First-principles data

1. Ti3Cr2N5 in Immm, (001) surface, 14.6 Å film: MS-PBEl work function 3.1 eV
2. YTi$_{2}$Al$_{4}$(100) surface in I4/mmm, 6.8 Å film: HISS (remark: doubtful: it includes the strain energy of another functional's geometry) surface energy 1.9 J/m2
3. Se4TeO in C2: rev-vdW-DF2 reflectance at 589 nm 48.23 %, extinction coefficient at 589 nm 2.060, refractive index at 193 nm 1.502, extinction coefficient at 193 nm 1.252
4. CsCl-type PdCu, bismuth atom occupying a palladium lattice site, 1 in 16: DFT-PBEsol (remark: doubtful) density of states within about 0.4 eV of the Fermi level 0.611 states/eV per atom
5. SrTlO$_{2}$Br in P2$_{1}$/m: DFT-PBEsol formation energy -1.7 eV/atom
6. HfTi3P2 in I4mm, neutral P vacancy (next to 4 Hf and 5 Ti), 30-atom cell: vdW-DF3-opt2 density of states within about 0.4 eV of the Fermi level 0.713 states/eV per atom
7. Nb$_{2}$WMo$_{6}$(001) surface in C2/m, 9.8 Å film: WC density of states within about 0.2 eV of the Fermi level 0.832 states/eV per atom
8. germanium disulfide in P4$_{2}$/nmc: r2SCAN+D3(BJ) lattice constant a 3.476 Å, lattice constant c 11.01 Å; vs experiment: a = 3.469, c = 10.975 Å (powder, Rietveld refinement)
9. Mo$_{6}$PtGa in Pm$\bar{3}$, neutral platinum vacancy, 32-atom cell, from the pure elements: DFT-HSE06 (remark: doubtful: it includes the strain energy of another functional's geometry) formation energy 4.7 eV
10. Li$_{2}$CdSiS$_{4}$ in I$\bar{4}$: DFT-PBEsol mean electron effective mass 0.36 m_e
11. Hf6CN5 in P2/m: r2SCAN+rVV10 density of states within about 0.4 eV of the Fermi level 0.250 states/eV per atom
12. copper aluminum ditelluride in Pm: r2SCAN+D3(BJ) volume 26 Å³/atom